Computed values

r2SCAN gives the Sr-Ag-Hg compound Sr$_2$Ag$_{16}$Hg (space group R3m) a shear modulus of 24 GPa and a Young's modulus of 64 GPa.
r2SCAN gives NiRhAs6 (space group C2/m) a magnetic moment of 0.00 μB/atom.
r2SCAN+rVV10 gives BiSb$_3$Te$_6$ (space group R3m) a formation energy of -0.17 eV/atom.
r2SCAN with spin-orbit coupling gives Au2(SeO3)2(SeO4) (space group Cmc21) a spin splitting at the conduction edge in r2SCAN of 5 meV, a linear coefficient of the conduction edge's spin splitting in r2SCAN of 0.26 eV Å, a share of Rashba's pattern in the conduction edge's spins in r2SCAN of 48 %, a share of the conduction edge's spins on one axis in r2SCAN of 100 %, an overall share of the conduction edge's spins on one axis in r2SCAN of 100 % and a valley splitting of the valence edge in r2SCAN of 0.000 meV.
r2SCAN gives the (110) facet of Ti-V-Cu compound TiVCu (space group P4/nmm) a work function of 4.25 eV.
r2SCAN+rVV10 gives the hafnium bismuth telluride Hf$_4$Bi$_3$Te (space group Pmmn) a volume of 25.7 Å³/atom.
r2SCAN predicts that spinel CuCr$_2$Te$_4$ has a largest atomic moment of 3.10 μB, a magnetisation of 0.36 T, a size of the spin polarisation at Fermi level of 37 % and a lead of parallel spins over the best other order of 30 meV per magnetic atom. As measured, it has an ordered moment of 3.1118 μB (spinel, for Cr, 4.2 K, B site) and a saturation moment per atom of 0.704 μB (normal spinel).
r2SCAN+rVV10 predicts that Y4PtS2 (space group Cmcm) has a formation energy of -1.73 eV/atom.
DD-r2SCANH with spin-orbit coupling gives TiSn2O6 (space group P42/mnm) a calculated band gap of 4.21 eV.
r2SCAN predicts that Ca$_{11}$Mg(O$_2$)$_6$F$_{12}$ (space group P1) has a shear modulus of 40 GPa and a Young's modulus of 105 GPa.
r2SCAN+rVV10 gives Ag3(NO3)Se (space group P213) a magnetic moment of 0.00 μB/atom.
r2SCAN gives barium carbodiimide (space group R$\bar{3}$c) a bulk modulus of 40 GPa. In the lab, BaCN2 (tetragonal, I4/mcm) shows a bulk modulus of 69 GPa (powder, 300 K, high-pressure synchrotron X-ray diffraction in diamond anvil cell).
r2SCAN+U gives the potassium vanadium oxide KV$_3$O$_7$ (space group C2/m) a density of 3.54 g/cm³ and an energy above competing phases of 5 meV/atom.
r2SCAN predicts that the yttrium molybdenum oxide YMoO$_3$ (space group Pnma) has a density of 6.37 g/cm³, an energy above competing phases of 148 meV/atom and a cohesive energy of 6.46 eV/atom.
r2SCAN gives a (10$\bar{3}$)-oriented CsC$_2$N$_5$ surface (space group C2/c) a surface energy of 0.10 J/m2.
r2SCAN+rVV10 predicts that a (101)-oriented Sc$_2$GeSe surface (space group I4$_1$/amd) has a work function of 3.74 eV.
r2SCAN predicts that ErCuGe (space group P63mc) (remark: 4f moments left out) has a magnetic moment of 0.00 μB/atom.
r2SCAN gives stannite copper cadmium tin selenide (face: (0 0 1)) a share of the equilibrium shape on {001} of 30 %.
PBEsol predicts that Ba$_4$InSbO$_8$ (space group Cmmm) has a mean surface energy of the equilibrium shape of 0.74 J/m², a share of the equilibrium shape on its main form of face of 38 %, a flatness of the equilibrium shape of 1.345, an elongation of the equilibrium shape of 1, a sphericity of the equilibrium shape of 0.89 and a formation energy of a 5 nm particle of -2.289 eV per atom.
r2SCAN+U, for its lowest face predicts that norbergite-type Fe$_3$BO$_6$ has a surface energy of 1.27 J/m² and an ionisation energy of the face of 6.93 eV.
r2SCAN predicts that perovskite NdVO$_3$ has a volume of 11.8 Å³/atom. Measurements on NdVO3 (Pm-3m) find a volume of 11.77 Å³/atom (diffraction).
r2SCANh gives α-copper(I) gallium oxide a magnetic moment of 0.00 μB/atom.
r2SCAN+rVV10 predicts that dicesium tetramolybdate (space group P$\bar{1}$) has a density of 4.55 g/cm³, an energy above competing phases of 2 meV/atom and a cohesive energy of 5.51 eV/atom.
HSE06 predicts that monoclinic wolframite scandium orthoniobate has a calculated least direct gap of 5.16 eV. In experiments on it, the optical gap is 4.8 eV (from a fit with excitons, not a Tauc plot, at room temperature, by diffuse reflectance, on a powder).